formula  space group  system  method  remark  result  expt.
Cs₂CdZnF₆  Fm-3m  -  r²SCAN  -  calculated lowest direct bandgap 4.183 eV  -
Mg₂Hg₃SeSTe₃  C222₁  -  GW (G₀W₀@r²SCAN)  -  calculated electronic band gap 1.0 eV  -
BaSrInVO6  F-43m  -  r²SCAN  -  calculated electronic band gap 2.0 eV  -
ScHf3C2Te2  P-3m1  P-3m1 order with 17% unlike pairs  PBEsol  -  calculated electronic band gap 0.0 eV  -
Au₂Mg₃  R-3m  -  PBEsol  -  DOS within ~0.2 eV of EF 0.397 states/eV per atom  -
elpasolite Cs₂AgBiBr₆  -  -  PBEsol  -  volume per atom 35 Å³ per atom  -
LiNi₃C  Pm-3m  -  SevenNet-l3i5 (machine-learned potential)  -  bulk modulus B0 167 GPa  -
Co₅Pd  P-3m1  -  N12  -  E_f 0.1 eV/atom  -
MnSi  Pm-3m  -  revTPSS  -  DOS within ~0.2 eV of EF 0.970 states/eV per atom; mean Fermi speed 3.954 10⁵ m/s  -
Si₄Ge₃Sn  Pmm2  -  SevenNet-l3i5 (machine-learned potential)  -  lowest optical-branch frequency at the BZ center (negative for an imaginary mode) 78.75 cm⁻¹  -
C12H9NOS2  P21/c  at 2 GPa  HSE06+D3  -  calculated lowest direct bandgap 3.414 eV; directionally averaged hole effective mass (harmonic mean) 1.493 mₑ  -
ZrCrIr₆  P4/mmm  -  r²SCAN  doubtful  orbital magnetic moment of the most magnetic element 0.017 μB  -
Na2PbBr4  C2/m  -  PBEsol  -  CBM effective mass 0.52 mₑ  -
Pd₂BiTe  P-6m2  -  PBEsol  -  Debye temperature from elastic constants 190.6 K  -
LaYMgAl  P4mm  -  PET-OMat-S (machine-learned potential)  -  lowest optical-branch frequency at the BZ center (negative for an imaginary mode) 87.78 cm⁻¹  -
NaCaIrH6  P4/nmm  +0.8% biaxial strain in the (001) plane  DD-RSH-CAM  -  calculated electronic band gap 5.9 eV  -
3R beta-CuCNS  -  biaxial ε∥ = -1%, (10-10) plane  PET-OMat-S (machine-learned potential)  -  volume per atom 17 Å³ per atom  unstrained CuCNS (Pbca): volume = 16.53 Å³/atom (diffraction)
Hf₂TaNbS₈  P3m1  -  HSE06  -  calculated electronic band gap 0.0 eV  -
Cu4AlInS6  Cm  -1% uniaxial strain along [001]  PBEsol  -  volume per atom 18 Å³ per atom  -
PrMo2Si2C  P4/mmm  -1.5% biaxial strain in the (001) plane  r²SCAN  -  DOS within ~0.2 eV of EF 0.465 states/eV per atom; strain energy per atom 10.41 meV per atom; mean biaxial stress (tension positive) -6.990 GPa  -
TiWIrCu  Pm  -  SevenNet-0 (machine-learned potential)  doubtful: it relaxed to a cell whose proportions differ from the given one's by over 8%  lowest optical-branch frequency at the BZ center (negative for an imaginary mode) 63.23 cm⁻¹  -
CdZn3GeO6  R3m  -  GW (G₀W₀@HSE06)  -  calculated lowest direct bandgap 1.633 eV  -
C₇H₆FN₃O₄S₂  P1  biaxial ε∥ = +2.4%, (001) plane  HSE06+D3  -  volume per atom 11 Å³ per atom  -
HfMoZr₄N₆  Pm  +1.2% [001] uniaxial strain  r²SCAN  -  DOS within ~0.4 eV of EF 0.314 states/eV per atom; strain energy per atom 1.622 meV per atom; uniaxial stress σ (positive in tension) 3.788 GPa  -
Cs₂SCl₂Br₄  I4/mmm  -  r²SCAN  doubtful  directionally averaged hole effective mass (harmonic mean) 1.108 mₑ  -
SnTiO₃  R-3c  -  TASK  -  strong-absorption onset (α = 10 μm⁻¹) 2.821 eV; R(589 nm) 24.70 %; RI at 589 nm 2.975; extinction coefficient k at 589 nm 0.049; RI at 193 nm 2.546; extinction coefficient k at 193 nm 1.844  -
Sn₂Cd₂Se₃Te  C2/m  under 0.5 GPa  PET-OMat-S+D3(BJ) (machine-learned potential)  -  volume per atom 26 Å³ per atom  -
Na2MgH4  I4/mmm  -  MACE-MPA-0 (machine-learned potential)  without LO-TO splitting  ω_max(Γ) 1539 cm⁻¹  -
As2SO2  C2  +4.5% biaxial strain in the (001) plane  rev-vdW-DF2  -  volume per atom 20 Å³ per atom  -
PbSnS2  Amm2  -  LDA  -  CBM effective mass 0.20 mₑ  -
Ca₄SbS₂Cl  I4/mmm  -  OFR2  -  volume per atom 25 Å³ per atom  -
alpha-PbO  P4/nmm  +2.25% [100]/[001] shear strain  r²SCAN+rVV10  -  average nearest-neighbour interatomic distance 2.313 Å; shortest O nearest-neighbour distance 2.313 Å; distance from oxygen to the furthest atom in its first coordination sphere 2.318 Å  -